Calculated properties

crystal & space group & experiment & method & remark & result \\
\hline
IrO$_{2}$ (iridium oxide) & P4$_{2}$/mnm & highest zone-centre phonon = 752 cm⁻¹ (rutile, Raman scattering) & PET-OMat-S (machine-learned potential) & without LO-TO splitting & highest zone-center phonon frequency 722 cm⁻¹ \\
Sn & Fm-3m & Sn (I41/amd): volume = 27.06 Å³/atom (298 K, diffraction) & GGA-PBE & - & volume 27.8 Å³ per atom \\